DFT results

We ran r2SCAN meta-GGA on monoclinic RbNaCoMnSe3 (space group P21/m, no. 11) and found that its calculated least direct gap is 1.19 eV.
When rhombohedral Pb3PoS2 (space group R-3m, no. 166) is calculated with r2SCAN+rVV10, the calculated least direct gap is 0.06 eV.
When monoclinic YScAl2O6 (space group C2/c, no. 15) is calculated with HSE06 hybrid DFT, the calculated least direct gap is 6.77 eV.
We ran r2SCAN meta-GGA on orthorhombic Y2BeO4 (space group Pnma, no. 62) and found that its calculated least direct gap is 4.74 eV.
We ran r2SCAN+rVV10 on LiGaI4 (space group P21/c) and found that its calculated least direct gap is 2.85 eV.
When cubic Be7C2N2 (space group Fd-3m, no. 227) is calculated with HSE06 hybrid DFT, the calculated least direct gap is 2.31 eV.
We ran r2SCAN meta-GGA on elpasolite Rb2KScF6 (space group Fm-3m) and found that its calculated least direct gap is 7.43 eV.
We ran HSE06 hybrid DFT on Hg2CdF6 (space group Cmce) and found that its calculated least direct gap is 3.47 eV.
When hexagonal beryllium oxide (space group P6222, no. 180) is calculated with r2SCAN meta-GGA, the calculated least direct gap is 8.00 eV. Experiment gives BeO (wurtzite, P63mc) a band gap of 10.6 eV.
We ran HSE06 hybrid DFT on Nd4Al2O9 (space group P21/c) (remark: 4f levels left out) and found that its calculated least direct gap is 5.58 eV.
We ran r2SCAN+rVV10 on Ni2Ir2S5 (space group Pbcn) and found that its calculated least direct gap is 0.32 eV.
When monoclinic LaTaTcO6 (space group C2/m, no. 12) is calculated with HSE06 hybrid DFT, the calculated least direct gap is 2.94 eV.
When triclinic Na4WSe4S (space group P-1, no. 2) is calculated with r2SCAN meta-GGA, the calculated least direct gap is 1.18 eV.
When tetragonal SrLa2MnAl2O9 (space group I4/mmm, no. 139) is calculated with HSE06 hybrid DFT, the calculated least direct gap is 1.77 eV, the density is 6.33 g/cm³ and the energy above competing phases is 14 meV/atom.
We ran HSE06 hybrid DFT on hexagonal calcium selenide (space group P63/mmc, no. 194) and found that its calculated least direct gap is 3.52 eV. Experiment gives CaSe (NaCl structure, Fm-3m) a smallest direct gap of 4.9 eV (2 K, at X).
When monoclinic BaNi2HfO6 (space group Cm, no. 8) is calculated with r2SCAN+U, the calculated least direct gap is 0.47 eV.
When beta-tellurium trioxide is calculated with HSE06 hybrid DFT, the calculated least direct gap is 3.05 eV.
When orthorhombic Ag2CdGeS4 (space group Pmn21, no. 31) is calculated with HSE06 hybrid DFT, the calculated least direct gap is 1.76 eV. In the lab, Ag2CdGeS4 (Pna21) shows a band gap of 2.32 eV (UV/vis/NIR diffuse reflectance).
When orthorhombic GeSi2Se6 (space group Fdd2, no. 43) is calculated with r2SCAN+rVV10, the calculated least direct gap is 2.18 eV.
When Ag(BF4)F (space group P4/n) is calculated with HSE06 hybrid DFT, the calculated least direct gap is 2.89 eV.
We ran r2SCAN+U on triclinic CoPd2ZrO6 (space group P-1, no. 2) and found that its calculated least direct gap is 0.45 eV.
We ran r2SCAN+U on trigonal SrNiIrO6 (space group P312, no. 149) and found that its calculated least direct gap is 0.73 eV.
When orthorhombic BiAlO3 (space group Pcca, no. 54) is calculated with r2SCAN meta-GGA, the calculated least direct gap is 2.86 eV.
When VTcO4 (space group I41md) is calculated with HSE06 hybrid DFT, the calculated least direct gap is 1.48 eV.
We ran HSE06 hybrid DFT on triclinic SbBr2Cl9 (space group P-1, no. 2) and found that its calculated least direct gap is 3.03 eV.
When orthorhombic SrCa3Ni2Ir2O12 (space group Pnn2, no. 34) is calculated with HSE06 hybrid DFT, the calculated least direct gap is 1.83 eV.
When Al2TeS5 (space group P1) is calculated with r2SCAN+rVV10, the calculated least direct gap is 2.20 eV.
We ran HSE06 hybrid DFT on trigonal SrMn2As2 (space group P-3m1, no. 164) and found that its calculated least direct gap is 1.95 eV.
When hexagonal MgV2Se3 (space group P-6m2, no. 187) is calculated with HSE06 hybrid DFT, the calculated least direct gap is 3.00 eV.
We ran r2SCAN meta-GGA on monoclinic ScW2N5 (space group P21/c, no. 14) and found that its calculated least direct gap is 1.86 eV.
When hexagonal CaCuAs (space group P63/mmc, no. 194) is calculated with HSE06 hybrid DFT, the calculated least direct gap is 1.21 eV.
When orthorhombic AgCu2AsS4 (space group Pmn21, no. 31) is calculated with HSE06 hybrid DFT, the calculated least direct gap is 1.31 eV.